DFT results

compound & space group & case & method & remark & result & experiment \\
\hline
Sb3 Te6 Y1 & R3m & elements: metals & r²SCAN+rVV10 & - & formation energy E$_{f}$ of the most favorable swap defect between two different elements -0.24 eV & - \\
SrO & Pm-3m & - & r²SCAN+rVV10 & - & mean atomic volume 14.7 Å^3/atom & SrO (Fm-3m): volume = 17.01 Å³/atom (diffraction) \\
Ge1 N3 Sr3 & R-3 & carbon-for-nitrogen substitution (C$_{N}$) & the study of a defect (r²SCAN+rVV10, against HSE06's band edges) & - & energy of formation of the defect with the Fermi energy at the gap centre, in the growth limit that favours it 2.53 eV & - \\
Cs3Pb2Br7 & I4/mmm & - & r²SCAN+rVV10 & - & particle elongation (Gibbs–Wulff construction) 1; flatness of the crystal's equilibrium form 1.11; largest {hkl} Wulff area fraction 38 %; area-weighted mean surface energy from the Wulff construction 0.16 J m-2; E$_{form}$ (5 nm NP) -1.499 eV atom⁻¹; Wulff shape sphericity Ψ 0.88 & - \\
rubidium copper antimonide RbCu$_{2}$Sb$_{2}$ & C2/m & - & r2SCAN & - & mean atomic volume 26.4 Å^3/atom & - \\
gadolinium titanium oxide Gd$_{2}$Ti$_{2}$O$_{7}$ & Fd-3m & - & r²SCAN+U & - & mass density 6.56 g cm⁻³; formation energy ΔE$_{cp}$ relative to the most competing phases -16 meV/atom & density = 6660 kg/m³ \\
Bi3 O3 S1 & R-3 & - & r2SCAN & - & mean atomic volume 20.2 Å^3/atom & - \\
LaGa$_{2}$Al$_{2}$ intermetallic & I4/mmm & (116)-oriented surface & r2SCAN & - & work function φ 3.87 eV & - \\
Bi2 S1 Se2 & Pnma & - & HSE06+D3 & - & theoretical minimum direct band gap 1.42 eV; theoretical SOC-corrected band gap 0.92 eV; mass density 7.95 g cm⁻³; formation energy ΔE$_{cp}$ relative to the most competing phases -2 meV/atom & - \\
spinel ZnIn$_{2}$O$_{4}$ & - & gap: HSE06, wavelength: 589, thickness: 500 & r²SCAN with independent particles and HSE06's gap & - & spread of the absorption onset energy E$_{onset}$ between polarisations 0.00 eV; abs. coeff. (589 nm) 0.00 per μm; theoretical maximum solar cell efficiency for a film 500 nm thick 1.9 %; electronic contribution to the relative permittivity at the independent-particle level 3.86; Abbe's number 21.4 & - \\
GdHg$_{2}$ intermetallic & P6/mmm & - & r2SCAN & - & mass density 12.82 g cm⁻³; formation energy ΔE$_{cp}$ relative to the most competing phases -36 meV/atom; cohesive energy (E$_{coh}$) 2.14 eV atom⁻¹; D(E$_{F}$) 0.52 per eV per atom & - \\
lanthanum magnesium oxide La$_{2}$MgO$_{4}$ & Cmce & - & HSE06 (on a learned potential's structures, which DFT didn't relax again where its forces were small, with any size correction from that potential's own relaxations, and in HSE06's lattice) & - & HSE06 diffusion barrier for interstitial copper along the most favourable path 0.184 eV & - \\
Y$_{3}$Zn$_{3}$Al$_{2}$ intermetallic & Cmcm & - & r2SCAN & the magnetic order is undecided & net spin moment 0.05 μ_B/atom & - \\
sodium manganese chromium fluoride NaMnCrF$_{6}$ & P321 & - & r²SCAN+U & - & shear elastic modulus 22 GPa; elastic modulus 59 GPa & - \\
anatase TiO$_{2}$ & - & - & HSE06 & - & mean atomic volume 11.3 Å^3/atom & volume = 11.37 Å³/atom (298 K, diffraction) \\
Se3 Si1 Y4 & I4/mmm & - & r2SCAN & - & bulk elastic modulus 79 GPa & - \\
cadmium zinc selenide CdZn$_{2}$Se$_{3}$ & Cc & - & r2SCAN & - & net spin moment 0.00 μ_B/atom & - \\
CuAu-ordered InGaP$_{2}$(100) surface & P-4m2 & - & band alignment in G0W0 (on r²SCAN's bands) & from the mean of two faces 0.3 eV apart & G₀W₀ ionisation potential (IP) 5.97 eV; E$_{vac}$ − E$_{CBM}$ (G0W0, most stable face) 4.08 eV & - \\
Pd$_{6}$PtIn intermetallic & C2/m & (111)-oriented surface & r2SCAN & - & surface energy γ 1.66 J m-2 & - \\
As2 O7 Sr2 & P-1 & - & r2SCAN & - & self-trapped hole (STH) level above E$_{v}$ 2.27 eV; self-trapped hole (STH) binding energy 1.016 eV & - \\
In3 P1 Te3(110) surface & Pmn2$_{1}$ & - & r2SCAN & - & ionization potential 5.65 eV & - \\
Se6 Si1 Sn2(011) surface & Ibam & - & band alignment in G0W0 (on r²SCAN's bands) & the crystal distorts in a learned potential & G₀W₀ ionisation potential (IP) 6.94 eV; electron affinity χ at the G_0W_0 level 4.66 eV; G0W0 valence band offset (hole barrier) from rutile TiO$_{2}$ -1.24 eV; minimum band offset relative to rutile TiO$_{2}$ (G0W0) -1.24 eV; G0W0 electron injection barrier from rutile TiO$_{2}$ at the most stable face 0.13 eV & - \\
Bi1 N9(010) surface & P-1 & - & r²SCAN+rVV10 & - & electron affinity at the semilocal level 4.79 eV; VBM depth below vacuum (semi-local functional) 7.23 eV & - \\
KLaSiS4 & P21 & - & HSE06 & - & ΔH$_{f}$ -1.64 eV atom⁻¹ & - \\